formula & symmetry & system & observed & functional & volume [Å^3/atom] \\
\hline
K$_{2}$Ca$_{2}$BiAs (potassium calcium bismuth arsenide) & No. 99 & biaxial ε$_{∥}$ = +0.75%, (001) plane & - & SevenNet-0 (machine-learned potential) & 37.7 \\
Ba$_{3}$Lu$_{4}$O$_{9}$ (barium lutetium oxide) & No. 146 & - & volume = 16.24 Å³/atom (diffraction) & r2SCAN & 16.1 \\
HI$_{2}$Nd & No. 194 & - & - & MACE-MPA-0+D3(BJ) (machine-learned potential) & 27.7 \\
GeO$_{6}$SrTe & No. 149 & - & volume = 13.34 Å³/atom (diffraction) & PBEsol & 13.5 \\
HfAgZn & P-6m2 & - & - & PBEsol & 17.0 \\
PtRh2ErB & P4/mmm & - & - & r2SCAN & 14.8 \\
CrGa$_{2}$S$_{4}$ (chromium gallium sulfide) & No. 164 & - & - & rVV10 & 20.8 \\
Co$_{2}$RuSi$_{2}$ (cobalt ruthenium silicide) & No. 139 & biaxial ε$_{∥}$ = -1%, (001) plane & - & mBEEF & 11.7 \\